formula	symmetry	theory	remark	result	expt.
orthorhombic Rh5Ra2B4	Fmmm	DFT (r2SCAN)	-	magnetic moment 0.00 μB/atom	-
tetragonal RhLaP	I41md	DFT (r2SCAN)	-	theoretical density 7.35 g/cm^3; crystal binding energy relative to isolated atoms 5.65 eV atom⁻¹; density of states at the Fermi level 0.49 per eV per atom	-
tetragonal ReMoO6	P4/mmm	r²SCAN, for the best-conducting or the mean polarisation	-	energy of the lowest-lying plasmon mode for the most conducting or the mean polarization 1.72 eV	-
LaZn3Ga	I4mm	DFT (r2SCAN)	-	electrical resistivity at 300 K 17.0 μΩ cm	-
2H-lead diiodide	-	r²SCAN+rVV10	-	static εr 16.6	static permittivity 20.8 (at 0.5 to 1 MHz)
rhombohedral MoLiAsO6	R3	DFT (r2SCAN)	-	enthalpy of formation -1.75 eV atom⁻¹	-
TiRhH	P4/mmm	DFT (r2SCAN)	-	theoretical density 7.99 g/cm^3; decomposition energy ΔEd (compound minus competing phases) 85 meV atom⁻¹; crystal binding energy relative to isolated atoms 4.74 eV atom⁻¹; density of states at the Fermi level 0.39 per eV per atom	-
tetragonal Pd2YbGe2	I4/mmm	phonons alone in r²SCAN, at 300 K	-	r2SCAN electron mean free path at 300 K 4.6 nm	-
ZnInGaSe4	I-4	evGW0	-	calculated bandgap 2.39 eV	-
orthorhombic Sn4CdK2	Imm2	r²SCAN+rVV10	-	calculated bandgap 0.71 eV	-
orthorhombic cesium orthoborate	Pbam	DFT (r2SCAN)	-	enthalpy of formation -2.04 eV atom⁻¹	-
tetragonal Cu12Ba5K5Te20	P4mm	DFT (r2SCAN)	-	theoretical density 5.77 g/cm^3; crystal binding energy relative to isolated atoms 3.31 eV atom⁻¹; density of states at the Fermi level 0.313 per eV per atom	-
tetragonal AuCsI2Br	I4/mmm	r²SCAN+rVV10	-	electron density-of-states effective mass 1.38 m₀; smallest principal value of the conduction-band effective mass tensor 0.13 m₀; vertical energy gap from the conduction band edge to the next band up 2.36 eV; density of states effective mass of holes mdh 0.84 m₀; lowest hole effective mass in any crystal direction 0.13 m₀; maximum eigenvalue of the hole effective-mass tensor 1.83 m₀	-
rhombohedral Ho4Ba3O9	R-3c	hybrid DFT (HSE06)	4f levels left out	calculated Eg (direct) 5.31 eV	-
hexagonal Al6Rh4La	P-6m2	anisotropic Eliashberg theory in PBEsol	-	anisotropic Eliashberg Tc 0.3 K	-
hexagonal magnesium carbodiimide	P63/mmc	hybrid DFT (HSE06)	without LO-TO splitting	highest Γ-point phonon frequency 2322 cm-1	-
rhombohedral SnHf2N3	R-3m	r²SCAN+rVV10	-	calculated bandgap 0.00 eV	-
cubic Re2Zr	Fd-3m	anisotropic Eliashberg theory in r²SCAN	-	superconducting transition temperature from anisotropic Eliashberg theory with the r2SCAN functional 17.8 K	Re2Zr (Laves, P63/mmc): superconducting temperature 6.8 K
RbLuO2	I-42d	DFT (r2SCAN)	-	cell volume per atom 20.9 Å3/atom	RbLuO2 (R-3m): volume 15.98 Å³/atom (diffraction)
SrTiN2	P4/nmm	DFT (r2SCAN)	-	cell volume per atom 14.6 Å3/atom	-
wurtzite BAs	P63mc	DFT (r2SCAN)	-	ion-clamped dielectric constant (r²SCAN) 9.14	-
TmAgSn	P-62m	DFT (r2SCAN)	-	theoretical density 9.60 g/cm^3; decomposition energy ΔEd (compound minus competing phases) 20 meV atom⁻¹; density of states at the Fermi level 0.13 per eV per atom	-
hexagonal NbAlN2	P63/mmc	an independent-particle absorption spectrum (r²SCAN+rVV10, shifted to HSE06's gap)	-	birefringence at a wavelength of 589 nm 1.154; index of refraction at 589 nm 3.80; calculated optical absorption edge minus bandgap 0.52 eV	-
tetragonal Hg2Cu2AsI3	P-4m2	hybrid DFT (HSE06)	-	enthalpy of formation -0.27 eV atom⁻¹	-
hexagonal NiZr2As2	P-6m2	DFT-PBEsol	-	enthalpy of formation -1.01 eV atom⁻¹	-
tetragonal PbCaPoTe	P4/mmm	r²SCAN+rVV10	-	magnetic moment 0.00 μB/atom	-
tetragonal HfTh2Si2	P4/mbm	DFT (r2SCAN)	-	enthalpy of formation -0.65 eV atom⁻¹	-
cubic WBe4O7	F-43m	hybrid DFT (HSE06)	-	enthalpy of formation -2.58 eV atom⁻¹	-
trigonal AlCdBr4	P-3	hybrid DFT (HSE06)	-	calculated Eg (direct) 3.64 eV	-
trigonal Hg6PF9Te4	P3m1	hybrid DFT (HSE06)	-	calculated Eg (direct) 3.07 eV	-
orthorhombic IrMgH3	Cmcm	DFT-PBEsol	-	frequency of the lowest Γ-point optical mode 117 cm-1; frequency of the highest optical mode at q = 0 neglecting LO–TO splitting 1994 cm-1; frequency ω for in-phase motion of hydrogen and its periodic copies 1160 cm-1	-
tetragonal Cd3AuTi	P4/nmm	r²SCAN+rVV10, from the Fermi surface	-	⟨ħω_p⟩ 5.49 eV	-